Calculated properties

Calculations on CuAlSe2 (P42/m, no. 84) (+0.75% (001) biaxial strain) with MACE-MPA-0 (machine-learned potential) yield a volume of 27.4 Å³ per atom. When unstrained CuAlSe2 (I-42d) is measured, the volume is 21.54 Å³/atom (diffraction). Calculations on La4NiIn3 (Pmm2, no. 25) with r2SCAN+rVV10 yield a volume of 29.8 Å³ per atom. With HSE06, we obtain for Hf4AlPb (I422, no. 97) a volume of 21.7 Å³ per atom. Calculations on CdB2SiO6 (R-3) with PBEsol yield a volume of 9.1 Å³ per atom. Calculations on HfTi2Zn3 (P4/mmm) with PET-OMat-S (machine-learned potential) yield a volume of 16.4 Å³ per atom. Calculations on Hf2SiAs3 (P-4m2) with BEEF-vdW yield a volume of 18.4 Å³ per atom. With r2SCAN+rVV10, we obtain for Mg6Zr2NbPb3 (C2/m, no. 12) a volume of 21.2 Å³ per atom. With SevenNet-l3i5 (machine-learned potential), we obtain for Zr4FePd (P4/mmm, no. 123) a volume of 19.4 Å³ per atom. Calculations on Al3As2Sb (Cmc21, no. 36) with r2SCAN yield a volume of 24.9 Å³ per atom. With r2SCAN+D4, we obtain for Cd2Mg2S3Se (Pmm2, no. 25) (under 3 GPa) a volume of 23.4 Å³ per atom. With PBEsol, we obtain for Zr3Cd (Pm-3m, no. 221) a volume of 21.2 Å³ per atom. With r2SCAN, we obtain for Y4Te3Se3S (C2, no. 5) a volume of 29.6 Å³ per atom. Calculations on In5NP3As (Imm2) (-2% uniaxial strain along [100]) with r2SCAN yield a volume of 23.7 Å³ per atom. Calculations on BeAg2GeTe3Se (P1, no. 1) with HSE06 yield a volume of 27.2 Å³ per atom. Calculations on CrAgSe4 (P2/m, no. 10) with HSE06 yield a volume of 22.7 Å³ per atom. With PBEsol, we obtain for TaPtPd4 (P2/m, no. 10) a volume of 15.0 Å³ per atom. With PET-OMat-S (machine-learned potential), we obtain for Pb5C4Ge (I-4m2) (-0.5% biaxial strain in the (001) plane) a volume of 21.6 Å³ per atom. With PET-MAD-S 1.6+D3(BJ) (machine-learned potential), we obtain for ZnSnBr6 (R-3, no. 148) a volume of 27.1 Å³ per atom. Calculations on SrLaAg2Si2 (P-3m1) with r2SCAN+SOC yield a volume of 24.4 Å³ per atom. With HSE06, we obtain for AgCuMgSiSe4 (I-4, no. 82) a volume of 23.7 Å³ per atom. Calculations on TiSn3O8 (C222, no. 21) with SCAN+rVV10 yield a volume of 13.1 Å³ per atom. With vdW-DF2, we obtain for LiN3 (C2/m) a volume of 11.2 Å³ per atom. With PET-OMat-S+D3(BJ) (machine-learned potential), we obtain for C2INO (P-1, no. 2) a volume of 20.6 Å³ per atom. Calculations on Sc2HfCu (P4/mmm, no. 123) (-0.5% strain applied along the [001] axis) with PBEsol yield a volume of 19.3 Å³ per atom.